Calculated properties

| crystal | symmetry | system | functional | atomic volume [Å^3/atom] | measured |
|---|---|---|---|---|---|
| cubic RbMgCl3 | - | -1% biaxial strain in the (110) plane | r2SCAN+D4 | 24.5 | unstrained RbMgCl3 (P63/mmc): volume = 25.54 Å³/atom (diffraction) |
| CdZnGeO4 | Pmc2_1, orthorhombic | - | r²SCAN | 11.8 | - |
| MgZrAuZn | F-43m | - | r2SCAN+SOC | 18.0 | - |
| Ba4N3F | Pm-3m, cubic | - | PBEsol | 21.6 | - |
| BaTeF6 | C2/m, monoclinic | - | rev-vdW-DF2 | 26.6 | BaTeF6 (Fdd2): volume = 16.11 Å³/atom (diffraction) |
| MgHfO3 | R3c | - | rSCAN | 11.2 | - |
| RuPd2Al3 | P4/mmm, tetragonal | - | MACE-MPA-0 (machine-learned potential) | 14.1 | - |
| WGe2 | I4/mmm, tetragonal | - | SOGGA11 | 15.7 | - |
| K2NaLiTe2 | P-4m2, tetragonal | - | PET-MAD-S 1.6 (machine-learned potential) | 32.3 | - |
| Ru2Cu2Zn3Cd | Fmmm, orthorhombic | - | r²SCAN | 13.7 | - |
| chalcopyrite CuInSe2 | I-42d | - | LDA | 23.6 | volume = 24.29 Å³/atom (diffraction) |
| K2PtSb2 | Cmcm, orthorhombic | - | AM05 | 32.4 | - |
| HgBe3STe3 | Amm2, orthorhombic | - | PBEsol | 22.7 | - |
| Cd3Zn3SeTe5 | P3m1, trigonal | - | PBEsol | 30.0 | - |
| Cu3Se2 | R32, rhombohedral | - | N12 | 16.4 | Cu3Se2 (P-421m): volume = 17.54 Å³/atom (diffraction) |
| ReRh2 | Immm, orthorhombic | - | rev-vdW-DF2 | 14.1 | - |
| CaIn2PbI5Br | P1, triclinic | - | PBEsol | 41.5 | - |
| Ti2Ag5Au | Cmmm, orthorhombic | - | EAM (force field) | 17.3 | - |
| GaAl2BN4 | I-4 | -1% biaxial strain in the (001) plane | PBEsol | 9.3 | - |
| ZnSb2Te | R3m, rhombohedral | - | rev-vdW-DF2 | 31.3 | - |
| Zn2STe | P3m1 | - | PET-MAD-S 1.6 (machine-learned potential) | 23.9 | - |
| GdNi4In | F-43m | - | AM05+U | 14.1 | - |
| NaSnAs | R3m, rhombohedral | - | PBEsol | 27.2 | - |
| In4P3Sb | I-42m, tetragonal | - | GFN1-xTB (tight binding) | 28.1 | - |